Computed values

Calculations on CrN$_{4}$RuTi$_{2}$ (P-6m2) with GGA-PBEsol yield an average volume per atom of 9.1 Å3/atom. Calculations on Pb2HgS2Cl2 (C2/m) (+2% biaxial strain in the (001) plane) with SevenNet-l3i5 (machine-learned potential) yield an average volume per atom of 33.5 Å3/atom. With DFT-LDA, we obtain for FeCo2Ga (P4/mmm) an average volume per atom of 10.8 Å3/atom. Experimentally, FeCo2Ga (Fm-3m) has a volume of 11.80 Å³/atom (diffraction). Calculations on Mo$_{15}$W (Pm-3m) with r2SCAN+SOC yield an average volume per atom of 15.6 Å3/atom. Calculations on GeLuSi (Cmcm) with MACE-MPA-0 (machine-learned potential) yield an average volume per atom of 19.4 Å3/atom. With GGA-PBEsol, we obtain for Nb$_{2}$O$_{6}$Sc (P2$_{1}$/c) an average volume per atom of 11.7 Å3/atom. Calculations on HfInRuSc (P4mm) with HSE yield an average volume per atom of 19.0 Å3/atom. Calculations on Hf$_{3}$O$_{8}$Ti (Pmmm) (at 4.5 GPa) with GGA-PBEsol yield an average volume per atom of 10.1 Å3/atom. Calculations on BaCu$_{2}$P$_{2}$Zn (P-3m1) with r²SCAN yield an average volume per atom of 18.0 Å3/atom. Calculations on FeMnNi$_{3}$Pt$_{3}$ (C2/m) with r²SCAN yield an average volume per atom of 13.1 Å3/atom. Calculations on CuIrTi$_{2}$Zr$_{2}$ (P4/mmm) with PET-MAD-S 1.6 (machine-learned potential) yield an average volume per atom of 17.3 Å3/atom. Calculations on monoclinic benzene (C$_{6}$H$_{6}$) (at 1 GPa) with r2SCAN+D3(BJ) yield an average volume per atom of 8.4 Å3/atom. In the lab, C6H6 (P21/c) at ambient pressure shows a volume of 8.37 Å³/atom (120 K, diffraction).